Computed values

TaNi$_{7}$ intermetallic (space group Fm-3m, no. 225) (+1.5% axial strain in the [110] direction) was studied in r²SCAN, where its density of states within about 0.2 eV of the Fermi level equals 0.855 states/eV per atom.
Ca$_{3}$LuNP$_{2}$ (space group Immm, no. 71) was studied in HSE06, where its calculated smallest direct gap equals 1.533 eV.
the indium gallium selenide In$_{5}$GaSe$_{6}$ (space group Cm, no. 8) ((001)-plane biaxial strain: +2%) was studied in HSE06+D3, where its calculated smallest direct gap equals 0.851 eV, its energy relative to the unstrained cell equals 6.075 meV/atom and its mean in-plane stress, positive in tension equals 1.627 GPa.
Within PBEsol, TiNi$_{3}$ intermetallic (space group Pmmn, no. 59) is found to have a volume of 11 Å³/atom. Experiment gives TiNi3 (P63/mmc) a volume of 11.67 Å³/atom (diffraction).
Within MS0, SrPb2Br6 (space group R-3m) (remark: doubtful: it includes the strain energy of another functional's geometry) is found to have a formation energy of -1.4 eV/atom.
the vanadium oxide VO$_{2}$ (space group Pa-3, no. 205) (lattice fixed to that of SnO$_{2}$) was studied in SOGGA11, where its density of states within about 0.4 eV of the Fermi level equals 0.774 states/eV per atom, its spin polarisation near the Fermi level equals 99.68 % and its largest spin moment on one atom equals 1.199 μB.
CoPt$_{3}$Pd$_{4}$ intermetallic (space group C2/m, no. 12) was studied in HSEsol, where its calculated band gap equals 0.0 eV.
Within PBEsol, Cd$_{2}$Sn$_{2}$STe$_{3}$ (space group P4/mmm, no. 123) is found to have a reflectance at 589 nm of 55.01 %, a refractive index at 589 nm of 3.818, an extinction coefficient at 589 nm of 3.276, a refractive index at 193 nm of 1.401 and an extinction coefficient at 193 nm of 1.943.
Within HSE06, Ba3SrPb2O8 (space group Amm2) (on the lattice of Ba3SrSn2O8) is found to have a calculated smallest direct gap of 2.626 eV.
Within PBEsol, Ni3Si (space group Fm-3m) (on the lattice of Mn3Si) is found to have a mean distance to the nearest neighbour of 2.409 Å and a mean distance from the Ni site to its 8 nearest neighbours of 2.409 Å.
AuPd2CuSn2 (space group P3m1) (+1% uniaxial strain along [1-100]) was studied in PET-OMat-S (machine-learned potential), where its energy relative to the unstrained cell equals -0.193 meV/atom and its uniaxial stress, positive in tension equals -0.280 GPa.
BaCaAsH (space group P6$_{3}$mc, no. 186) was studied in PBEsol, where its formation energy equals -0.9 eV/atom.